Within r²SCAN+U, Cr₂MnO₈ [Pnnm] is found to have a density of 3.23 g/cm³ and an energy relative to competing phases of 26 meV atom⁻¹. Within r²SCAN+rVV10, orthorhombic CuGeO3 [Pmma] is found to have a volume of 11.7 Å³/atom. In the lab, it shows a volume of 11.95 Å³/atom (diffraction). Within r²SCAN+rVV10, Tl2AgCuTe2 [Pmc21] is found to have a magnetic moment of 0.00 μ_B/atom. TiMnF₇ [C2/c] was studied in r²SCAN+U, where its calculated energy gap equals 1.11 eV. Within r²SCAN, CaAcV2O6 [Pmc21] is found to have a density of 6.60 g/cm³, an energy relative to competing phases of 7 meV atom⁻¹, a cohesion energy of 6.35 eV/atom and a Fermi-level density of states of 0.18 per eV per atom. Within r²SCAN, Pb₃Ni₂Ca₁₂ [I4/mmm] is found to have a density of 3.87 g/cm³, an energy relative to competing phases of 48 meV atom⁻¹, a cohesion energy of 2.87 eV/atom and a Fermi-level density of states of 0.30 per eV per atom. Within PBE, RuLiGe [P4/nmm] is found to have a formation energy per atom of -0.23 eV/atom. Within r²SCAN+rVV10, PON [P1] is found to have a calculated minimum direct band gap of 5.60 eV. LiBO₂ [P4₁2₁2] was studied in r²SCAN, where its volume equals 7.2 Å³/atom. Measurements on LiBO2 (P21/c) find a volume of 9.26 Å³/atom (diffraction). Within PBE, VNa₃O₄ [Pmn2₁] is found to have a density of 2.49 g/cm³, an energy relative to competing phases of -105 meV atom⁻¹ and a cohesion energy of 4.81 eV/atom. Experimentally, VNa3O4 (cubic) has a density of 2.722 g/cm³. Within r²SCAN, h-MnYO₃ [P6₃cm] (remark: the magnetic order is undecided) is found to have a magnetic moment of 0.27 μ_B/atom. Experiment gives MnYO3 (hexagonal, P63cm) a saturation moment per atom of 0.04 μB (in a saturating field, average per Mn over oxygen-deficient strained film on Al2O3 with coexisting ferromagnetic and antiferromagnetic regions, SQUID magnetometry). Ta₃Ba₂RbO₁₀ [P4/mmm] was studied in r²SCAN+rVV10, where its shear modulus equals 34 GPa and its modulus of elasticity equals 91 GPa. Within PBE, PtMnAs [F-43m] is found to have a maximum atomic magnetic moment μ_max of 3.77 Bohr magnetons, a μ_0M_s of 0.86 T, a magnitude of the spin polarization at the Fermi level of 78 % and a lowest energy among non-FM spin configurations, referenced to FM of 126 meV per magnetic atom. Within r²SCAN, Pt₂AgO₅ [C2/c] is found to have a formation energy per atom of -0.33 eV/atom. Within r²SCAN, TiWCo2Si2 [I-42d] (no spin) is found to have a density of 8.07 g/cm³ and a cohesion energy of 5.77 eV/atom. OsIrLi₄O₇ [P1] was studied in r²SCAN, where its formation energy per atom equals -1.56 eV/atom.